Q: What does CHGNet 0.3.0 (machine-learned potential) give for zirconium titanium platinum silicide (Zr$_2$TiPtSi$_4$) (space group Pm) ((100) biaxial strain, ε = +2%)?
A: The cell volume per atom is 16.8 Å3/atom.

Q: What does rev-vdW-DF2 give for CdSnS2 (space group P4mm) (at 1 GPa)?
A: The cell parameter a is 5.000 Å, the cell parameter along the c axis is 3.744 Å, the ρ is 5.239 g/cm3 and the nearest-neighbor distance averaged over all atoms is 2.642 Å.

Task: estimate the DFT-PBEsol result for WTeMoO$_9$ (space group P3m1) ([0001]–[1-100] shear strain: +1.5%) (remark: doubtful).
Answer: directional harmonic mean hole mass ⟨1/m$_h$*⟩⁻¹ 1.526 m_e

Q: What does AM05 give for ordered LaSb$_{0.25}$As$_{0.75}$ (space group Pm-3m) (remark: doubtful)?
A: The longitudinal wave speed c$_L$ in a polycrystal is 3.966 km s⁻¹, the transverse acoustic velocity v$_T$ in polycrystalline form is 2.084 km s⁻¹ and the Debye temperature (elastic) is 223.1 K.

Q: What does DFT-PBE give for tin arsenide (Sn$_4$As) (space group I4/mmm)?
A: The formation energy per atom is 0.09 eV/atom.

Q: What does DFT-HSE06 give for TaNb$_3$As$_2$P$_2$ (space group Cm) (under uniaxial strain of -2.4% in the [010] direction)?
A: The calculated energy band gap is 0.00 eV.

Task: estimate the DFT-PBEsol result for Ti$_3$Co$_3$Ge$_2$Si (space group P-6) ((10-10) biaxial strain, ε = -1.5%).
Answer: N(E) within ~0.2 eV of E$_F$ 0.796 states/eV per atom, E$_{strained}$ − E$_{unstrained}$ 6.992 meV/atom and direction-averaged in-plane stress σ$_{ip}$ (positive for tension) -5.191 GPa

Task: estimate the AM05 result for lead hafnium zirconium oxide (Pb$_2$HfZrO$_6$) (space group P4/mmm) (remark: doubtful).
Answer: directional harmonic mean hole mass ⟨1/m$_h$*⟩⁻¹ 0.451 m_e

Q: What does DFT (LDA) give for alpha-Sn ((001) biaxial strain, ε = -1.5%)?
A: The cell volume per atom is 33.8 Å3/atom.
Experimentally, unstrained Sn (Fd-3m) has a volume of 34.19 Å³/atom (diffraction).

Task: estimate the DFT-PBEsol result for magnesium lithium phosphide (MgLi$_5$P) (space group P4/mmm).
Answer: cell volume per atom 18.2 Å3/atom

Q: What does DFT-PBE give for Hf$_2$SnSiO$_8$ (space group I-4m2) ((001) biaxial strain, ε = -1.5%)?
A: The E$_{strained}$ − E$_{unstrained}$ is 6.295 meV/atom and the direction-averaged in-plane stress σ$_{ip}$ (positive for tension) is -5.360 GPa.

Q: What does DFT (LDA) give for L12 MnPt$_3$?
A: The net magnetization is 1.04 μ_B/atom.
When it is measured, the saturation moment per atom is 1.03 μB (Cu3Au type, 77 K).

Q: What does SevenNet-l3i5 (machine-learned potential) give for the Y-Nb-Co-Au compound YNbCoAu (space group Amm2)?
A: The formation energy per atom is -0.17 eV/atom.

Task: estimate the DFT-r2SCAN result for NiAs-type CrSb.
Answer: N(E) within ~0.2 eV of E$_F$ 0.474 states/eV per atom, spin polarization near the Fermi level 75.93 % and largest local spin magnetic moment μ$_{spin}$ 3.261 Bohr magnetons
When CrSb (P63/mmc) is measured, the ordered moment is 2.7 μB (hexagonal, for Cr, neutron diffraction).

Task: estimate the DFT-PBE result for ordered Sn$_{0.5}$Si$_{0.5}$O$_2$ (space group C2) ((100) biaxial strain, ε = +1.5%).
Answer: calculated E$_g$ (direct) 2.827 eV

Q: What does DFT-PBE give for HgZn7Se4S4 (space group Pm) (+2% biaxial strain in the (001) plane, other dimensions held)?
A: The nearest-neighbor distance averaged over all atoms is 2.434 Å, the shortest bond length from Se to its first coordination sphere is 2.496 Å and the d$_{max}$ from Se to its first coordination shell is 2.682 Å.